DFT results

| Crystal | Symmetry | Case | expt. | Theory | Remark | Volume [Å³ per atom] |
|---|---|---|---|---|---|---|
| Cu<sub>5</sub>NiCo<sub>4</sub> | Cm | - | - | EAM (force field) | - | 11.5 |
| Ti<sub>2</sub>Te<sub>3</sub> | R-3 | -3% biaxial strain parallel to (10-10) | - | DFT (PBEsol) | - | 22.9 |
| CH<sub>3</sub>SiNO | Pnma | -2% biaxial strain parallel to (001) | - | rVV10 | - | 11.9 |
| Ni<sub>3</sub>Pd<sub>3</sub>Ge<sub>2</sub>Si<sub>2</sub> | Cm | - | - | DFT (PBEsol) | - | 13.8 |
| pyrite-type platinum dioxide | - | -1.2% biaxial strain parallel to (111) | - | DFT (PBEsol) | - | 9.7 |
| IrBaNa<sub>2</sub>O<sub>4</sub> | I-4m2 | - | - | DFT (PBEsol) | - | 15.3 |
| Zn<sub>3</sub>Hg<sub>2</sub>Se<sub>4</sub>Te | R3m | at 4 GPa | - | HSE06 hybrid DFT | - | 25.1 |
| Ir<sub>2</sub>ZrSiGe | I4mm | -3% [001] uniaxial strain | - | r2SCAN meta-GGA | - | 15.9 |
| BAl<sub>2</sub>N<sub>2</sub>As | P3m1 | - | - | r2SCAN-L | - | 11.7 |
| MgHgTe2 | Fdd2 | - | - | DFT-LDA | - | 33.2 |
| V<sub>2</sub>U | Fd-3m | +4.5% [001] uniaxial strain | - | r2SCAN+SOC | - | 16.3 |
| Sb<sub>2</sub>Te<sub>3</sub> (antimony telluride) | R-3c | - | Sb2Te3 (R-3m): volume = 31.24 Å³/atom (diffraction) | DFT-LDA | - | 34.2 |
| C<sub>2</sub>H<sub>6</sub>Zn | P2<sub>1</sub>/c | at 2 GPa | C2H6Zn (P21/c) at ambient pressure: volume = 10.61 Å³/atom (150 K, diffraction) | CHGNet 0.3.0+D3(BJ) (machine-learned potential) | doubtful: it relaxed to a cell whose proportions differ from the given one's by over 8% | 7.6 |
| TiV<sub>4</sub>C<sub>5</sub> | R-3m | at 3 GPa | - | r2SCAN meta-GGA | - | 9.0 |
| SnMo<sub>2</sub>ZrSe<sub>8</sub> | P2/m | - | - | GFN1-xTB (tight binding) | doubtful: it relaxed to a cell whose proportions differ from the given one's by over 8% | 20.8 |
| Nb<sub>6</sub>Ti<sub>7</sub>Li<sub>2</sub>O<sub>30</sub> | P3 | -1.5% [1-100] uniaxial strain | - | HSE06 hybrid DFT | - | 11.7 |
| C<sub>28</sub>H<sub>30</sub>O<sub>2</sub>S<sub>2</sub> | P-1 | at 1 GPa | C28H30O2S2 (P-1) at ambient pressure: volume = 9.95 Å³/atom (293 K, diffraction) | r2SCAN+D3(BJ) | - | 8.6 |
| ZnCd<sub>3</sub>Se<sub>4</sub> | P-43m | - | - | Stillinger-Weber (force field) | - | 26.4 |
| SnZnMn<sub>6</sub>N<sub>2</sub> | P4/mmm | +1% [100] uniaxial strain | - | PET-OMat-S (machine-learned potential) | - | 11.7 |
| ilmenite-type magnesium metagermanate | - | - | volume = 9.67 Å³/atom (diffraction) | HSE06 hybrid DFT | - | 9.7 |
| Ti<sub>8</sub>SiC<sub>3</sub> | R-3m | +1.2% biaxial strain parallel to (10-10) | - | r2SCAN meta-GGA | - | 15.1 |
| PtPdCo<sub>6</sub>Cr<sub>8</sub> | P2/m | - | - | DFT (PBEsol) | - | 11.9 |
| Pt<sub>2</sub>MoSe<sub>5</sub>Te | P3m1 | - | - | rVV10 | - | 23.0 |
| In2GaTe2S | P4mm | at 2 GPa | - | DFT-LDA | - | 25.3 |
| CuPt<sub>2</sub>Mo | I4/mmm | - | - | DFT (PBEsol) | - | 14.1 |
| YAgPo<sub>2</sub> | Imma | - | - | r2SCAN meta-GGA | - | 31.3 |
| NbTi<sub>2</sub>SiGe<sub>5</sub> | C2 | at 8 GPa | - | MACE-MPA-0 (machine-learned potential) | - | 15.1 |
| AlIn<sub>3</sub>GaN<sub>5</sub> | R3m | -0.75% [11-20] uniaxial strain | - | PET-OMAD-S (machine-learned potential) | - | 13.6 |
| SnNi<sub>6</sub>Ca<sub>2</sub>C | R-3m | +1.2% biaxial strain parallel to (0001) | - | SevenNet-0 (machine-learned potential) | - | 15.8 |
| TiWPt2Al4 | Pmm2 | -3% biaxial strain in the (001) plane | - | r2SCAN meta-GGA | - | 14.6 |
| C<sub>6</sub>H<sub>4</sub>ClNO | P2<sub>1</sub> | at 1 GPa | - | PET-OMat-S+D3(BJ) (machine-learned potential) | doubtful: it relaxed to a cell whose proportions differ from the given one's by over 8% | 10.3 |
| Rh3Ni | P63/mmc | at 8 GPa | - | MACE-MPA-0 (machine-learned potential) | - | 13.1 |